Calculated properties

formula; symmetry; system; lab value; method; remark; result
Ga4PAsSb2; Cm; (010) surface, 10.3 Å film; -; HSE06@PBE; -; computed energy band gap 1.2 eV
NbMoCr2N2; P4mm, #99; -; -; PET-OMat-S (machine-learned potential); -; volume 11 Å3/atom
Cd4SSeTe2; Cm, #8; -; -; DFT-PBEsol; -; bulk elastic modulus 47 GPa
Ge3C(11-20) surface; R3m, #160; 7.3 Å film; -; DFT-PBEsol; -; DOS within ~0.2 eV of E_F 0.232 states/eV per atom
RuCuAl2; Amm2, #38; neutral Ru vacancy (next to 8 Al, 1 Cu and 5 Ru), 24-atom cell, from the pure elements; -; DFT-PBEsol; -; formation enthalpy 1.8 eV
tetradymite-type Bi2Se2Te; -; 2D sheet, 3 layers; -; HSE06@PBE; -; ionization potential (IP) 5.9 eV
PtSeTe; P3m1; sheet, 3 layers; -; r2SCAN+D3(BJ)-ATM; -; energy of cleavage 0.5 J m⁻²
HfPtS2Se2; Pm, #6; 2D sheet, 2 layers; -; HSE06@PBE; -; computed smallest direct gap 1.356 eV
VWGe2Si2(110) surface; P4/mmm, #123; 9.1 Å film; -; DFT-PBEsol; -; work function 4.3 eV
rammelsbergite (NiAs2); -; (100) slab, 4.7 Å film; -; DFT-PBEsol; doubtful; DOS within ~0.2 eV of E_F 0.568 states/eV per atom
ZrGa2-type TiAl2; -; neutral Ti vacancy, 36-atom cell; -; DFT-PBEsol; -; "average outward displacement of the defect's nearest neighbors -0.032 Å; maximum host-atom displacement Δr_max 0.114 Å"
α-ZrSi(010) surface; Pnma, #62; 5.7 Å film; -; DFT-PBE; doubtful: it includes the strain energy of another functional's geometry; specific surface energy 1.8 J m⁻²
GaTaO4(010) surface; Pmc2_1, #26; 5.0 Å film; -; DFT-PBE; -; specific surface energy 0.3 J m⁻²
InAl2BP4; P3m1; (11-20) surface, 5.6 Å film; -; PBEsol+D3; -; ionization potential (IP) 5.1 eV
HgZn5Te6; Cm, #8; -; -; Stillinger-Weber (force field); -; bulk elastic modulus 52 GPa
HgZnTe2(11-20) surface; R3m, #160; 8.9 Å film; -; DFT-r2SCAN; -; "average distance from each atom to its closest neighbor 2.657 Å; slab thickness between the outermost nuclei 7.562 Å; shortest interatomic contact 2.600 Å"
Mg3Zn3S5Se; P3m1; neutral Zn-on-Mg antisite (site 3 of 3), 36-atom cell, from the pure elements; -; PET-OMat-S (machine-learned potential); -; formation enthalpy 1.2 eV
RuTi(110) surface; Pm-3m, #221; 8.6 Å film; -; DFT-PBEsol; -; DOS within ~0.2 eV of E_F 0.708 states/eV per atom
TiSb2; I4/mcm, #140; -; volume 21.51 Å³/atom (293 K, diffraction); DFT-r2SCAN; -; volume 22 Å3/atom
Ti5C2N3; C2/m; -; "Ti5C2N3 (alloy, Fm-3m): Young's modulus 459 GPa (298 K, sound velocity); TiC0.40N0.60 (alloy, Fm-3m): shear modulus 199 GPa (296 K, surface Brillouin scattering)"; PET-MAD-S 1.6 (machine-learned potential); -; "modulus of rigidity (Hill average) 172.5 GPa; polycrystalline Young's modulus (Hill) 425.2 GPa"
CdCl2-type CoCl2; R-3m; sheet, 1 layer; -; rev-vdW-DF2; -; highest spin magnetic moment among all atomic sites 2.483 Bohr magnetons
Pb2Sn2Se3S; I4/mmm, #139; -; -; DFT-r2SCAN; doubtful: the cell and its end members may not have kept one structure; excess enthalpy over a mechanical mixture of Pmm2 PbSnS2 and Pmm2 PbSnSe2 9.719 meV/atom
GaAlP2; P-4m2; (100) surface, 9.7 Å film; -; DFT-PBE; -; "average distance from each atom to its closest neighbor 2.360 Å; slab thickness between the outermost nuclei 8.192 Å; shortest interatomic contact 2.332 Å"
ZnAl2S4; Fd-3m; neutral Al vacancy, 28-atom cell, from the pure elements; -; optB88-vdW; doubtful: it includes the strain energy of another functional's geometry; formation enthalpy 6.3 eV